Compound	Symmetry	System	Method	Remark	Result	observed
La2HgO2Te2	P42/nmc	(001) surface	DFT (r2SCAN)	may be polar	surface energy 0.97 J/m²	-
La2NiP	Cmcm	-	DFT (LDA)	-	magnetic moment 0.00 μB per atom	-
rhombohedral CsPtGa2	R-3m	-	DFT (r2SCAN)	-	volume 27.6 Å³ per atom	-
tetragonal Sr2Nb5O9	P4/mmm	-	DFT (r2SCAN)	-	bulk modulus 198 GPa	-
double perovskite Ba2ScTaO6	Fm-3m	-	hybrid DFT (HSE06)	-	theoretical least direct gap 4.68 eV; theoretical band gap with spin-orbit coupling 4.61 eV	band gap = 4.66 eV (powder, diffuse reflectance)
cubic SrF2	Fm-3m	-	DFT (r2SCAN)	-	density 4.30 g/cm³; energy above competing phases -872 meV/atom; cohesive energy 5.42 eV/atom	density = 4.277 g/cm³ (cubic, single crystal, 300 K), cohesive energy = 5.3 eV per atom
triclinic InVO4	P-1	-	hybrid DFT (HSE06)	-	theoretical least direct gap 4.86 eV	-
tetragonal InAl2Sb3	P-4m2	-	r²SCAN+rVV10	-	theoretical band gap 1.18 eV	-